Computed values

Crystal; Space group; Case; Functional; Remark; Result; measured
orthorhombic Li5NI2; Immm, orthorhombic; -; GGA-PBEsol; -; "polycrystalline shear modulus in the Voigt-Reuss-Hill approximation 13.87 GPa; Hill-averaged Young's modulus 35.21 GPa; Hill-averaged Poisson ratio 0.269; speed of sound (longitudinal, polycrystalline) 3.713 km s⁻¹; transverse acoustic velocity vT in polycrystalline form 2.087 km s⁻¹"; -
chalcopyrite CuAlS2; -; -; HSE; -; average volume per atom 18.6 Å³/atom; volume 18.38 Å³/atom (diffraction)
orthorhombic SrYAgSe3; Cmcm, orthorhombic; -; DFT-LDA; doubtful: it includes the strain energy of another functional's geometry; formation energy -1.61 eV/atom; -
Mn16SnGe; C2/m; +3.6% uniaxial strain along [010], other dimensions held; GGA-PBEsol; -; theoretical band gap 0.00 eV; -
K2NiF4-type Ca2GeO4; -; -; LC-ωPBE; -; theoretical Eg^dir 11.28 eV; -
tetragonal InGa2; I4/mmm, tetragonal; +3% uniaxial deformation along [100]; r²SCAN; doubtful: the k-mesh, or the interpolation on it, may be too coarse; "DOS within ~0.2 eV of EF 0.370 states/eV per atom; average electron speed at the Fermi level 12.45 10⁵ m/s; energy relative to the unstrained structure 2.694 meV/atom; uniaxial stress (+ tensile, − compressive) 0.791 GPa"; -
monoclinic AlGaSSe2; Cc, monoclinic; -; GW (G₀W₀@r2SCAN); -; theoretical band gap 3.36 eV; -
monoclinic MoOBr2; C2/m, monoclinic; +3.6% equibiaxial strain in (100); PBEsol+DMFT; -; theoretical band gap 0.00 eV; -
monoclinic Mg5ZrTa3; C2/m, monoclinic; C2/m ordered phase, 50% dissimilar pairs; HSE; doubtful: it includes the strain energy of another functional's geometry; formation energy 0.13 eV/atom; -
orthorhombic CoWO3F2; Cmcm, orthorhombic; -; PBE+U; -; formation energy -2.23 eV/atom; -
trigonal Rh4NiFe5; P3m1, trigonal; -; PET-OMat-S (machine-learned potential); -; average volume per atom 12.4 Å³/atom; -
InGa2TeSe2; -; sheet, +3% uniaxial strain in its plane, at right angles to a shortest lattice vector; HSE06@PBE; doubtful; VBM depth below vacuum 5.60 eV; -
tetragonal InPd6Te; P4/mmm, tetragonal; +1% uniaxial deformation along [110]; r²SCAN; -; "unit-cell edge length a 4.034 Å; c-axis lattice parameter 8.036 Å; density ρ 11.19 g/cc; mean NN distance 2.833 Å; d_min(Pd–first shell) 2.832 Å; maximum first-shell bond length around palladium 2.869 Å"; -
rhombohedral Pd3Au2Sn3; R-3m, rhombohedral; -; GGA-PBEsol; -; formation energy -0.23 eV/atom; -
monoclinic LiCrS2; C2/m, monoclinic; -; AM05; -; maximum local spin moment 2.661 μB; LiCrS2 (phase not stated): ordered moment 2.26 μB (for Cr, 4.2 K)
monoclinic YInN2; C2/m, monoclinic; -; GGA-PBEsol; -; average volume per atom 13.5 Å³/atom; -